{"compound": "LaN2Ni", "space_group": "#123", "method": "HSE03", "atomic volume [A^3/atom]": 13}
{"compound": "Al2As2BP", "space_group": "#119", "method": "PBEsol", "atomic volume [A^3/atom]": 19}
{"compound": "O2Sr", "space_group": "#63", "system": "uniaxial strain ε = +0.75% along [001]", "experiment": "unstrained O2Sr (I4/mmm): volume = 13.76 Å³/atom (diffraction)", "method": "PET-MAD-S 1.6 (machine-learned potential)", "remark": "doubtful: it relaxed to a cell whose proportions differ from the given one's by over 8%", "atomic volume [A^3/atom]": 17}
{"compound": "TaRu2Ag", "space_group": "I-4m2", "method": "PBEsol", "atomic volume [A^3/atom]": 15}